{"compound": "silver mercury gallium sulfide (AgHg2GaS4)", "space_group": "Pmn2_1, #31", "method": "PET-OMAD-S (machine-learned potential)", "remark": "without LO-TO splitting", "highest Γ-point phonon frequency [cm^-1]": 337}
{"compound": "Al4PAs3", "space_group": "P-4m2", "method": "GFN1-xTB (tight binding)", "remark": "without LO-TO splitting", "highest Γ-point phonon frequency [cm^-1]": 408}
{"compound": "Nb2GeSn", "space_group": "P3m1", "method": "PET-OMat-S (machine-learned potential)", "remark": "without LO-TO splitting", "highest Γ-point phonon frequency [cm^-1]": 219}
{"compound": "GeSi7", "space_group": "P-43m, #215", "system": "-3.6% biaxial strain in the (001) plane, other dimensions held", "method": "GGA-PBE", "remark": "without LO-TO splitting", "highest Γ-point phonon frequency [cm^-1]": 533}
{"compound": "lithium silver bismuth oxide (LiAgBi2O6)", "space_group": "R32, #155", "method": "MACE-MPA-0 (machine-learned potential)", "remark": "without LO-TO splitting", "highest Γ-point phonon frequency [cm^-1]": 544}
{"compound": "yttrium lutetium fluoride (YLu2F9)", "space_group": "P-3m1, #164", "method": "SevenNet-l3i5 (machine-learned potential)", "remark": "without LO-TO splitting", "highest Γ-point phonon frequency [cm^-1]": 598}
{"compound": "HgTe", "space_group": "F-43m", "method": "GGA-PBEsol", "remark": "without LO-TO splitting", "highest Γ-point phonon frequency [cm^-1]": 111, "measured": "HgTe (zinc blende, F-43m): highest zone-centre phonon 116 cm⁻¹ (film, 1.5 K, resonant Raman scattering)"}
{"compound": "BaFCl", "space_group": "F-43m, #216", "method": "LDA", "remark": "without LO-TO splitting", "highest Γ-point phonon frequency [cm^-1]": 219}
{"compound": "Y3Hf3CoHg2", "space_group": "Amm2", "method": "PET-OMat-S (machine-learned potential)", "remark": "without LO-TO splitting", "highest Γ-point phonon frequency [cm^-1]": 210}
{"compound": "intermetallic LiMg2Pt", "space_group": "Fm-3m, #225", "system": "+1% biaxial strain in the (111) plane", "method": "PET-OMAD-S (machine-learned potential)", "remark": "without LO-TO splitting", "highest Γ-point phonon frequency [cm^-1]": 364}
{"compound": "CsCl-type rubidium chloride", "system": "+1.2% uniaxial strain along [110]", "method": "GGA-PBEsol", "remark": "without LO-TO splitting", "highest Γ-point phonon frequency [cm^-1]": 106, "measured": "RbCl (Fm-3m): highest zone-centre phonon 118 cm⁻¹ (film, far-infrared transmission)"}
{"compound": "cobalt nickel silicide (CoNiSi4)", "space_group": "P4/mmm, #123", "system": "+2% uniaxial strain along [001], other dimensions held", "method": "GFN1-xTB (tight binding)", "remark": "without LO-TO splitting", "highest Γ-point phonon frequency [cm^-1]": 341}
{"compound": "InGaN2", "space_group": "Pmc21", "system": "-0.75% uniaxial strain along [010]", "method": "GGA-PBEsol", "remark": "without LO-TO splitting", "highest Γ-point phonon frequency [cm^-1]": 649}
{"compound": "Ag4ClI3", "space_group": "P3m1", "method": "PET-MAD-S 1.6+D3(BJ) (machine-learned potential)", "remark": "without LO-TO splitting", "highest Γ-point phonon frequency [cm^-1]": 196}
{"compound": "cesium rubidium tungsten sulfide (CsRbW4S12)", "space_group": "F-43m, #216", "method": "PET-OMAD-S (machine-learned potential)", "remark": "without LO-TO splitting", "highest Γ-point phonon frequency [cm^-1]": 466}
{"compound": "Rb2CaH4", "space_group": "I4/mmm", "system": "-3% biaxial strain in the (110) plane, other dimensions held", "method": "GGA-PBEsol", "remark": "without LO-TO splitting", "highest Γ-point phonon frequency [cm^-1]": 1252}
{"compound": "B2 MgAg", "method": "PET-OMAD-S (machine-learned potential)", "remark": "without LO-TO splitting", "highest Γ-point phonon frequency [cm^-1]": 210}
{"compound": "Na2InCrO4", "space_group": "C2/m", "method": "GGA-PBE", "remark": "without LO-TO splitting", "highest Γ-point phonon frequency [cm^-1]": 504}
{"compound": "titanium molybdenum sulfide (TiMoS4)", "space_group": "P-6m2, #187", "method": "PBE+D3(BJ)", "remark": "without LO-TO splitting", "highest Γ-point phonon frequency [cm^-1]": 445}
{"compound": "intermetallic NiCu2Zn", "space_group": "P4/mmm, #123", "system": "+3% uniaxial strain along [001], other dimensions held", "method": "PET-OMAD-S (machine-learned potential)", "remark": "without LO-TO splitting", "highest Γ-point phonon frequency [cm^-1]": 246}
{"compound": "mercury zinc sulfide (HgZnS2)", "space_group": "P3m1, #156", "method": "PET-OMAD-S (machine-learned potential)", "remark": "without LO-TO splitting", "highest Γ-point phonon frequency [cm^-1]": 324}
{"compound": "Ba3ZrHf2O9", "space_group": "P4/mmm", "system": "-0.5% biaxial strain in the (001) plane", "method": "GGA-PBEsol", "remark": "without LO-TO splitting", "highest Γ-point phonon frequency [cm^-1]": 727}
{"compound": "BaSrZr2O6", "space_group": "I-42m", "method": "rigid-ion Morse (force field)", "remark": "without LO-TO splitting", "highest Γ-point phonon frequency [cm^-1]": 943}
{"compound": "zirconium niobium nitride (Zr3NbN4)", "space_group": "Cmmm, #65", "system": "+2.25% shear strain between [001] and [010]", "method": "GGA-PBEsol", "remark": "without LO-TO splitting", "highest Γ-point phonon frequency [cm^-1]": 541}